Task: estimate the PBE+rVV10L result for rhombohedral AlCu (R-3m).
Answer: N(E) within ~0.2 eV of E_F 0.331 states/eV per atom and mean Fermi speed 9.414 10⁵ m/s

Task: estimate the rev-vdW-DF2 result for monoclinic ordered W0.5Mo0.5Te2 (C2/m) (uniaxial strain ∥ [010]: +1.5%).
Answer: calculated band gap E_g 0.73 eV

Task: estimate the PBE+D3(BJ) result for zinc-blende ZnSe (F-43m) (+3% biaxial strain in the (111) plane).
Answer: E_strained − E_unstrained 14.65 meV/atom and mean biaxial stress (tension positive) 3.533 GPa

Q: What does r2SCAN give for trigonal Cs4NbPtF12 (P-3m1)?
A: The N(E) within ~0.4 eV of E_F is 0.341 states/eV per atom.

Q: What does PBE0@PBE give for rhombohedral ordered Ga0.5Al1.5O3 (R-3) (uniaxial strain ∥ [11-20]: +2%)?
A: The calculated E_g^dir is 6.942 eV.
As measured, Ga0.5Al1.5O3 (alloy, R-3c) has a band gap of 7.88 eV (film, XPS energy-loss onset).

Q: What does r2SCAN give for monoclinic Fe3CoB4 (Pm) (uniaxial strain ∥ [001]: +2%)?
A: The total magnetic moment per atom is 0.67 μB per atom.

Q: What does PBE give for wurtzite BP (P63mc) (-1.5% uniaxial strain along [11-20])?
A: The E_strained − E_unstrained is 3.408 meV/atom and the σ_uniaxial (tensile > 0) is -6.154 GPa.

Q: What does HSE06 give for orthorhombic WTiO4 (Pnc2)?
A: The calculated band gap E_g is 0.00 eV.